- NbCuNi6 (Cmmm): HSE lowest zone-center optical phonon frequency (negative if imaginary) 56.87 cm-1
- tetragonal KCsMg2As2 (P4mm, No. 99): GGA-PBEsol Debye temperature ΘD from the average sound velocity 220.4 K
- RaSrBr4 (R-3m), +3% biaxial strain in the (0001) plane: TASK computed minimum direct band gap 7.042 eV
- hexagonal Y2Ni2Te (P-6m2, No. 187): GGA-PBEsol heat of formation -0.8 eV per atom
- orthorhombic Sc2AlN3 (Immm, No. 71), uniaxially strained by +3.6% along [010], zero transverse strain: HSE computed energy band gap 1.6 eV
- CaZnIn5 (P4/mmm): GGA-PBEsol bulk modulus 45 GPa
- monoclinic MgGaTlSe2Te2 (C2, No. 5), [001], [010] shear strain component = +1.5%: r²SCAN (remark: without LO-TO splitting) ω_max(Γ) 258 cm-1
- LaNi2P2 (I4/mmm): SCAN volume 15 Å³ per atom; vs experimental value: volume 15.47 Å³/atom (diffraction)
- monoclinic Mg2Nb2IBr7 (Cm, No. 8): r²SCAN electronic DOS in a window of about ±0.4 eV centered on the Fermi energy 0.425 states/eV per atom
- monoclinic Ti2Nb2N3 (C2/m, No. 12): GGA-PBEsol resistivity ρ at 300 K 40 uOhm cm
- trigonal NaInTiF6 (P312, No. 149): HSE computed minimum direct band gap 4.232 eV, hole effective mass mh* harmonically averaged over directions 1.772 mₑ, isotropic shear modulus μ (Hill approximation) 7.24 GPa, aggregate Young's modulus Y (VRH) 19.52 GPa, C11 39.73 GPa, C12 24.58 GPa
- tetragonal Au2In3Sb (P-4m2, No. 115): HISS volume 24 Å³ per atom
- rhombohedral GaAlTe3 (R3c, No. 161): GGA-PBEsol volume 27 Å³ per atom
- monoclinic Zr4V3CrGe4 (C2/m, No. 12): GGA-PBEsol volume 16 Å³ per atom
- θ-Al2O3 (C2/m, No. 12): r²SCAN volume 9 Å³ per atom; vs experimental value: volume 9.37 Å³/atom (diffraction)
- tetragonal Mg2PbZnSe4 (I-42m, No. 121), at the lattice parameters of Mg2HgZnSe4: HSE (remark: without LO-TO splitting) ω_max(Γ) 304 cm-1
- monoclinic Ag5ScF8 (C2/m, No. 12): LDA conduction-band effective mass 0.56 mₑ
- monoclinic ScBiSe3 (P2_1/m, No. 11): LDA heat of formation -1.0 eV per atom
- tetragonal PtAuAg2 (P4mm, No. 99): GGA-PBEsol direction-averaged ρλ 9.243 10⁻¹⁶ Ω m², basal-plane resistivity scaling figure of merit (ρ0λ) 8.277 10⁻¹⁶ Ω m², (ρλ)_c 12.06 10⁻¹⁶ Ω m², isotropic Poisson ratio (VRH) 0.382, aggregate compressional wave velocity VP 3.774 km/s, vt (polycrystal) 1.648 km/s
- cubic Li4HF3 (Pm-3m, No. 221): r²SCAN εs 9
- TaV3P2 (I4mm): RPA@r2SCAN heat of formation -0.8 eV per atom
- tetragonal Ta2Sn (I4/mmm, No. 139): LDA electronic DOS in a window of about ±0.2 eV centered on the Fermi energy 0.455 states/eV per atom, Fermi velocity averaged over the Fermi surface 4.916 10⁵ m/s
- Ga2Al2N3As (P3m1), at 10 GPa: PET-MAD-S 1.6 (machine-learned potential) (remark: without LO-TO splitting) ω_max(Γ) 743 cm-1
- tetragonal LiCu2BiS4 (I-42m, No. 121): r2SCAN+SOC volume 21 Å³ per atom
- α-V2O5 (Pmmn): r²SCAN (remark: doubtful: two programs disagree under PBEsol) εs 17; vs experimental value: static permittivity 13.8
- tetragonal zircon BiVO4 (I4_1/amd, No. 141), biaxially strained by +2.25% in the (001) plane: HSE lowest zone-center optical phonon frequency (negative if imaginary) -44.24 cm-1
- tetragonal RhCu2Al (I4/mmm, No. 139): WC computed energy band gap 0.0 eV
- 1T-HfS2 (P-3m1), -1.5% uniaxial strain along [11-20]: SOGGA11-X computed energy band gap 3.4 eV; vs experimental value: unstrained HfS2 (P-3m1): band gap 1.9 eV
- triclinic NaAgHgSiSeTe3 (P1, No. 1): SG4 heat of formation -0.2 eV per atom
- tetragonal CuInGa4Te8 (P-42m, No. 111): r2SCAN+rVV10 heat of formation -0.4 eV per atom
- monoclinic CsRbAu2Te2Se4 (C2, No. 5): LDA (remark: doubtful: it includes the strain energy of another functional's geometry) ΔE_mix vs. C2/c CsAuTeSe2 and C2/c RbAuTeSe2 2.648 meV/atom
- tetragonal YLu5Ru4In2 (I4/mmm, No. 139): PET-MAD-S 1.6 (machine-learned potential) vt (polycrystal) 2.104 km/s, Debye temperature ΘD from the average sound velocity 255.6 K